DFT results

According to DFT-PBE, LiCoAs (P4/nmm) (remark: doubtful) has a density of states within about 0.4 eV of the Fermi level of 0.616 states/eV per atom.
According to DFT-PBEsol, chalcopyrite CdSiAs2 (remark: doubtful) has a mean electronic relative permittivity of 13.73 and a long-wavelength refractive index (mean over directions) of 3.705. Measurements on it find an electronic permittivity of 11.6 (in the basal plane).
According to WC, a neutral V_Ru center (site 2 of 3) in orthorhombic Ru5CuAl6 (Cmmm) (24-atom cell, chemical potentials of the pure elements) (remark: doubtful: it includes the strain energy of another functional's geometry) has a defect formation energy of 1.33 eV.
According to PBEsol+D3(BJ), the (11-20) surface of CdHgSeTe (P3m1) (9.1 Å film) has an electron affinity of 4.09 eV.
According to DFT-PBEsol, tetragonal MgHg2 (I4/mmm) has a density of states within about 0.2 eV of the Fermi level of 0.283 states/eV per atom and a mean Fermi velocity of 10.28 10⁵ m/s.
According to revPBE, the (111) surface of diamond cubic Si (Fd-3m) (15.7 Å film, hydrogen-capped) has an electron affinity of 3.77 eV.
According to PBE+D3(BJ), a neutral Bi_Na center in rhombohedral NaBiH6 (R-3) (-1.5% biaxial (0001) strain, 32-atom supercell, elemental reference states) (remark: doubtful: it includes the strain energy of another functional's geometry) has a defect formation energy of 0.57 eV.
At the DFT-PBEsol level, trigonal TaWN2 (P3m1) shows a density of states within about 0.2 eV of the Fermi level of 0.759 states/eV per atom and a mean Fermi velocity of 2.722 10⁵ m/s.
At the DFT-PBEsol level, SiO2 (Ima2) shows a lattice constant a of 9.872 Å, a lattice constant b of 8.574 Å and a lattice constant c of 5.119 Å.
At the PET-OMat-S (machine-learned potential) level, a tetragonal V2N(110) slab (I4_1/amd) (7.0-Å-thick slab) shows a surface energy of 2.70 J/m2.
At the DFT-PBE level, a rhombohedral TiHfCN(11-20) slab (R3m) (4.7-Å-thick slab) (remark: doubtful: it includes the strain energy of another functional's geometry) shows a surface energy of 3.33 J/m2.
According to DFT-PBE, a neutral Ge_Si center (6-fold site) in rhombohedral GeSi5N8 (R-3m) (28 atoms per supercell) has a mean outward shift of the defect site's first shell of neighbours of 0.061 Å and a largest shift of a host atom of 0.067 Å.
According to DFT-PBE, a N_O center (3-fold site) in fergusonite YNbO4 (C2/c) (12.5% N substitution) has a net spin moment of the cell of 1 μB and a largest spin moment on one atom of 0.253 μB.
According to DFT (LDA), a free-standing 2D crystal of hexagonal BN (P-6m2) (thickness of 2 layers) has a calculated band gap of 4.31 eV. Experimentally, BN (P-6m2) has an optical gap of 6.15 eV (nanostructure, 1 layer, 4 K, deep-UV reflectance contrast).
At the PW91 level, tetragonal GeO2 (at a (001) biaxial strain of -1.6%) shows a calculated widest gap near the Fermi level of 1.441 eV and a calculated gap between filled and empty levels of 1.441 eV. Experiment gives unstrained GeO2 (rutile, P42/mnm) a band gap of 4.6 eV (single crystal, spectroscopic ellipsometry).
At the MACE-MPA-0+D3(BJ) (machine-learned potential) level, a Pb_Sb center (3-fold site) in monoclinic Sb2SSeI2 (P2_1/m) (1 of 8 replaced) shows a substitution energy of -0.46 eV.
According to DFT-r2SCAN, orthorhombic ScNbN2O (Cmmm) has an energy of formation of -2.06 eV/atom.
At the DFT-PBEsol level, orthorhombic SnSiO4 (Cmmm) shows a lattice constant a of 6.278 Å, a lattice constant b of 6.436 Å and a lattice constant c of 2.956 Å.
According to r²SCAN+rVV10, a free-standing 2D crystal of rhombohedral CrSiTe3 (R-3) (layer count 1) has a net moment of 0.60 μB/atom.
According to MACE-MPA-0 (machine-learned potential), a B1 TiC(001) slab (13.0-Å-thick slab) has a surface energy of 2.15 J/m2. As measured, TiC (Fm-3m) has a mean surface energy of 1.19 J/m² (face).
At the DFT-r2SCAN level, a neutral B_As center (site 5 of 6) in trigonal GaB2As3 (P3m1) (36-atom cell, chemical potentials of the pure elements) shows a defect formation energy of 2.23 eV.
At the DFT-r2SCAN level, a tetragonal LaPd2Sb2(100) slab (P4/nmm) (4.7-Å-thick slab) (remark: doubtful: it includes the strain energy of another functional's geometry) shows a surface energy of 0.71 J/m2.
According to r²SCAN+rVV10, a free-standing 2D crystal of graphite (C) (P6_3/mmc) (thickness of 4 layers) has a cleavage energy of 0.42 J/m2.
At the DFT-r2SCAN level, the (110) surface of ScAg2 (I4/mmm) (7.6 Å film) (remark: doubtful: it includes the strain energy of another functional's geometry) shows a surface energy of 1.21 J/m2.
At the MACE-MPA-0 (machine-learned potential) level, a rock salt ZnO(001) slab (Fm-3m) (12.8-Å-thick slab) shows a surface energy of 0.67 J/m2.
According to DFT-PBE, a rock salt ScS(110) slab (3.6-Å-thick slab) has a density of states within about 0.2 eV of the Fermi level of 1.035 states/eV per atom.
According to DFT (LDA), a neutral V_O center (next to 2 Ti) in tetragonal PbTiO3 (P4mm) (30-atom cell, chemical potentials of the pure elements) (remark: doubtful: it includes the strain energy of another functional's geometry) has a defect formation energy of 5.25 eV.
At the DFT-PBEsol level, tetragonal LaSi2TaO8 (I-4m2) shows a lattice constant a of 6.864 Å and a lattice constant c of 5.987 Å.
According to PBE+D3(BJ), a free-standing 2D crystal of rhombohedral NbSTe (R3m) (thickness of 3 layers) has a density of states within about 0.2 eV of the Fermi level of 1.077 states/eV per atom.
According to PET-OMat-S (machine-learned potential), a neutral V_S center (next to 2 Hf and 1 Zr) in a sheet of Hf2ZrS6 (27-atom cell, chemical potentials of the pure elements) has a defect formation energy of 3.11 eV.
According to PBE0@PBE, a scheelite-type KO4I(001) slab (13.0-Å-thick slab) has an ionization energy of 9.53 eV.
According to DFT-PBEsol, PbSiC2 (P3m1) has a lattice constant a of 3.385 Å and a lattice constant c of 11.29 Å.